DFT results

## BaAl2TiO6 (P21/m)
MACE-MPA-0 (machine-learned potential) results
bulk modulus B_0: 48 GPa

## ZnGeCS (Pmm2, orthorhombic)
DFT (PBEsol) results
remark: doubtful: the gap is so narrow that the bands may be inverted
hole effective mass m_h* harmonically averaged over directions: 0.569 m₀

## CdZn5Te6 (C222, orthorhombic)
DFT (LDA) results
electron effective mass: 0.05 m₀

## LaH3 (Fm-3m), +1% uniaxial strain along [110]
DFT (PBE) results
V/N: 10.8 Å³/atom

## ordered CdSe0.5S0.5 (P-4m2, tetragonal), (001) in-plane biaxial strain of +0.75%
DFT (PBEsol) results
E_strain: 0.351 meV atom⁻¹
avg. in-plane stress (+ = tension): 0.346 GPa

## titanium orthosilicate (TiSiO4) (P2, monoclinic), +2.25% [010] uniaxial strain
DFT (PBEsol) results
E_strain: 0.860 meV atom⁻¹
tension-positive uniaxial stress: 0.929 GPa

## hafnium orthosilicate (HfSiO4) (F-43m, cubic)
DFT (PBEsol) results
electron effective mass: 0.65 m₀

## Rb2TeCl3Br3 (R3m, rhombohedral), +4.5% [11-20] uniaxial strain, lateral dimensions fixed
DFT (PBEsol) results
remark: doubtful
electron effective mass: 0.51 m₀

## ordered Si0.5Sn0.5 (Fm-3m, cubic)
PET-OMat-S (machine-learned potential) results
total energy with respect to the P3m1 structure: 202.6 meV atom⁻¹

## PdPtGeSi (P4mm, tetragonal)
DFT (PBEsol) results
remark: doubtful: the run may have ended in a false, metastable or unconverged electronic or spin state
average DOS within approximately ±0.2 eV of the Fermi level: 0.540 states/eV per atom
⟨v_F⟩: 3.369 10⁵ m/s

## In3P2Sb (C2221, orthorhombic)
DFT (PBEsol) results
energy relative to the ordered I-4m2 structure: -10.66 meV atom⁻¹

## wurtzite magnesia
rigid-ion Morse (force field) results
bulk modulus B_0: 115 GPa
experiment: MgO (periclase, Fm-3m): bulk modulus 163 GPa

## LaYGa2O6 (R32, rhombohedral), P = 5 GPa
DFT (LDA) results
hole effective mass m_h* harmonically averaged over directions: 1.597 m₀

## SrPbAsBr (Pmm2, orthorhombic)
PBEsol+D3(BJ) results
E_f: -0.76 eV/atom

## NaTa3O8 (Pmmn, orthorhombic), +1.2% [010] uniaxial strain
DFT (PBEsol) results
lattice constant a: 3.792 Å
unit-cell parameter b: 8.870 Å
cell parameter along the c axis: 10.24 Å
crystal density: 6.691 g/cm^3
average nearest-neighbour interatomic distance: 1.905 Å
distance from tantalum to the closest atom in its first coordination shell: 1.772 Å

## orthorhombic iron tetraboride, (100) in-plane biaxial strain of -0.8%
PET-MAD-S 1.6 (machine-learned potential) results
V/N: 7.0 Å³/atom
experiment: unstrained FeB4 (Pnnm): volume 7.28 Å³/atom (diffraction)